First-principles data

Cd3HgSeS3 (P1) by GW (G₀W₀@r2SCAN) => calculated bandgap energy 1.15 eV
ZnInGeAs3 (Cm), +3% (001) biaxial strain by GGA-PBEsol => volume 25.1 Å^3/atom
GdMn2Si2 (I4/mmm), +1.6% biaxial strain parallel to (001), zero out-of-plane strain by SevenNet-l3i5 (machine-learned potential) => total energy per atom referenced to zero strain 7.291 meV per atom, half-trace of the in-plane stress tensor (compression negative) 4.422 GPa
6R-tantalum diselenide, +0.5% (0001) biaxial strain by r2SCAN+rVV10 => volume 22.2 Å^3/atom [lab value: unstrained TaSe2 (P63/mmc): volume = 21.75 Å³/atom (diffraction)]